Computed values

Calculations on hexagonal VTaCN (P-6m2, hexagonal) with RPBE yield an electronic DOS in a window of about ±0.2 eV centered on the Fermi energy of 0.525 states/eV per atom and an average electron speed at the Fermi level of 4.547 10⁵ m/s.

Calculations on rhombohedral ZrSiC₂ (R3m, rhombohedral) with PET-OMat-S (machine-learned potential) (remark: doubtful: the cell is unstable against strain in DFT) yield a bulk modulus B0 of 153 GPa.

With r²SCAN, we obtain for YGa2 (P6/mmm) a volume of 20.8 Å3/atom. Measurements on YGa2 (P6/mmm) find a volume of 21.10 Å³/atom (diffraction).

With GGA-PBEsol, we obtain for hexagonal W₂AlN (P6₃/mmc, hexagonal) a formation energy per atom of -0.10 eV atom⁻¹.

With r²SCAN, we obtain for hexagonal TaNb₂CN₂ (P-6m2, hexagonal) an elastic stiffness coefficient c33 of 813.1 GPa, an elastic stiffness coefficient c44 of 169.1 GPa, an intraband plasma frequency ωp (isotropic average) of 3.968 eV, a bare in-plane plasma frequency ωp,ab of 4.730 eV, a bulk resistivity × MFP, directional mean of 14.41 10⁻¹⁶ Ω m² and a ρλ perpendicular to the c-axis of 10.27 10⁻¹⁶ Ω m².

With PET-MAD-S 1.6 (machine-learned potential), we obtain for tetragonal ordered Sc₀.₅Ga₀.₅N (P-4m2, tetragonal) an average lattice thermal conductivity at room temperature of 64.92 W/m·K, a lattice thermal conductivity perpendicular to the c axis at room temperature of 76.87 W/m·K, a lattice thermal conductivity in the c direction at room temperature of 41.02 W/m·K and a direction-averaged lattice contribution to the thermal conductivity at room temperature with every element isotopically pure of 67.54 W/m·K.

With GGA-PBEsol, we obtain for rock-salt ScAs (Fm-3m, cubic) an electronic DOS in a window of about ±0.2 eV centered on the Fermi energy of 0.138 states/eV per atom, an intraband plasma frequency ωp (isotropic average) of 3.136 eV and a bulk resistivity × MFP, directional mean of 36.91 10⁻¹⁶ Ω m².

Calculations on trigonal GaBNP (P3m1, trigonal) ((0001) in-plane biaxial strain of -1.5%) with HSE06@PBE yield a calculated direct gap Eg,dir of 1.404 eV.

With MACE-MPA-0 (machine-learned potential), we obtain for tetragonal VTaO₄ (I-4m2, tetragonal) a bulk modulus B0 of 143 GPa.

With DFT-LDA, we obtain for rock-salt SrTe (Fm-3m, cubic) a volume of 35.0 Å3/atom.

With GGA-PBEsol, we obtain for cubic WPtSi (F-43m, cubic) a volume of 16.9 Å3/atom.

Calculations on 2H-AlN ((0001) in-plane biaxial strain of -1%) with GGA-PBE yield a volume of 10.5 Å3/atom. When unstrained AlN (P63mc) is measured, the volume is 10.43 Å³/atom (diffraction).